First-principles data

crystal  space group  system  method  remark  result  measured
BaCu2In  R-3m, No. 166  -  r²SCAN  doubtful  Drude plasma energy (along c) 2.038 eV; resistivity times mean free path, ρλ (along c) 56.21 10⁻¹⁶ Ω m²  -
BaMgAu2Al2  P-3m1  -  PBEsol  doubtful  Drude plasma energy (along c) 1.173 eV; resistivity times mean free path, ρλ (along c) 219.7 10⁻¹⁶ Ω m²  -
LaNi2Mg  R-3m, No. 166  -  r²SCAN  doubtful  Drude plasma energy (along c) 2.769 eV  -
Hf2TiSb  P4/mmm, No. 123  -  r²SCAN  -  Drude plasma energy (along c) 4.362 eV; resistivity times mean free path, ρλ (mean over directions) 16.49 10⁻¹⁶ Ω m²; resistivity times mean free path, ρλ (in the basal plane) 19.89 10⁻¹⁶ Ω m²; resistivity times mean free path, ρλ (along c) 12.29 10⁻¹⁶ Ω m²  -
Cu2InN  R-3m, No. 166  -  r²SCAN  doubtful  Drude plasma energy (along c) 4.586 eV; resistivity times mean free path, ρλ (along c) 17.29 10⁻¹⁶ Ω m²  -
TiIrNiZn  I-4m2, No. 119  -  r²SCAN  doubtful  Drude plasma energy (along c) 7.408 eV; resistivity times mean free path, ρλ (along c) 5.348 10⁻¹⁶ Ω m²  -
Y2Ni2Te  P-6m2  -  PBEsol  doubtful: two programs disagree under PBEsol  Drude plasma energy (along c) 2.327 eV  -
ScY3Ag2  P4/mmm, No. 123  -  PBEsol  doubtful  Drude plasma energy (along c) 1.722 eV  -
MoGe  P4/nmm, No. 129  -  r²SCAN  doubtful  Drude plasma energy (along c) 2.960 eV  -
Ca2YMg3  P4/mmm, No. 123  -  r²SCAN  doubtful  Drude plasma energy (along c) 3.978 eV  -
SrAu2Ga  R-3m, No. 166  -  PBEsol  doubtful: two programs disagree under PBEsol  Drude plasma energy (along c) 3.089 eV; resistivity times mean free path, ρλ (along c) 39.47 10⁻¹⁶ Ω m²  -
Y2ZnAl  P4/mmm  -  PBEsol  -  Drude plasma energy (along c) 3.136 eV; resistivity times mean free path, ρλ (mean over directions) 19.63 10⁻¹⁶ Ω m²; resistivity times mean free path, ρλ (in the basal plane) 17.93 10⁻¹⁶ Ω m²; resistivity times mean free path, ρλ (along c) 24.23 10⁻¹⁶ Ω m²; energy relative to the Fm-3m structure -4.89 meV/atom; Poisson's ratio (Hill average) 0.248  -
Ti2PtN  R-3m, No. 166  -  r²SCAN  doubtful  Drude plasma energy (along c) 2.286 eV  -
PtNiCuAl3  P4mm, No. 99  -  r²SCAN  doubtful  Drude plasma energy (along c) 5.108 eV  -
Y5Ga  P4/mmm, No. 123  -  r²SCAN  doubtful  Drude plasma energy (along c) 2.508 eV  -
SrNiCuZn  R3m, No. 160  -  r²SCAN  doubtful  Drude plasma energy (along c) 2.445 eV; resistivity times mean free path, ρλ (along c) 41.18 10⁻¹⁶ Ω m²  -
IrPdO2  R-3m, No. 166  -  PBEsol  doubtful: two programs disagree under PBEsol  Drude plasma energy (along c) 0.763 eV; resistivity times mean free path, ρλ (along c) 342.8 10⁻¹⁶ Ω m²  -
Ta2CuAl  I4/mmm, No. 139  -  r²SCAN  doubtful  Drude plasma energy (along c) 3.078 eV  -
TiAu2Zn  P4/mmm  -  r²SCAN  doubtful  Drude plasma energy (along c) 5.355 eV  -
strontium disilicide  P63mc, No. 186  using the BaSi2 cell parameters  r²SCAN  doubtful  Drude plasma energy (along c) 1.889 eV; resistivity times mean free path, ρλ (along c) 99.67 10⁻¹⁶ Ω m²  -
La2CuZnSi2  P-6m2, No. 187  -  PBEsol  doubtful: two programs disagree under PBEsol  Drude plasma energy (along c) 1.422 eV; resistivity times mean free path, ρλ (along c) 43.35 10⁻¹⁶ Ω m²  -
V2WRh  P4/mmm, No. 123  using the Ti2WRh cell parameters  PBEsol  doubtful  Drude plasma energy (along c) 3.534 eV; resistivity times mean free path, ρλ (along c) 12.09 10⁻¹⁶ Ω m²  -
Ba2Ga  I4/mmm  -  PBEsol  doubtful  Drude plasma energy (along c) 2.257 eV  -
Ti4Rh  R-3m, No. 166  -  r²SCAN  doubtful  Drude plasma energy (along c) 3.072 eV  -
CdTi2Mo  P4/mmm, No. 123  using the MgTi2Mo cell parameters  r²SCAN  doubtful  Drude plasma energy (along c) 3.833 eV  -
TaNbIn  I4mm  -  PBEsol  doubtful  Drude plasma energy (along c) 2.355 eV  -
BaPd2Ga  R-3m, No. 166  -  PBEsol  doubtful  Drude plasma energy (along c) 2.544 eV  -
HfTiZnIn  P4mm, No. 99  -  r²SCAN  doubtful  Drude plasma energy (along c) 2.660 eV  -
ordered Ba0.5Ca0.5SbN  P-4m2, No. 115  -  r²SCAN  doubtful: two programs disagree under PBEsol  Drude plasma energy (along c) 1.617 eV; resistivity times mean free path, ρλ (along c) 90.03 10⁻¹⁶ Ω m²  -
ordered YTe0.5S0.5  R-3m, No. 166  -  PBEsol  doubtful  Drude plasma energy (along c) 1.356 eV; resistivity times mean free path, ρλ (along c) 92.57 10⁻¹⁶ Ω m²  -
Ca2Zn3  P-3m1, No. 164  -  r²SCAN  doubtful  Drude plasma energy (along c) 4.125 eV  -
delafossite PdCoO2  -  under 2.5 GPa pressure  r²SCAN  doubtful: two programs disagree under PBEsol  Drude plasma energy (along c) 0.256 eV; resistivity times mean free path, ρλ (along c) 5105 10⁻¹⁶ Ω m²  PdCoO2 (R-3m): plasma energy = 0.285 eV (along c, at room temperature, from a fit to reflectance spectra, on a single crystal)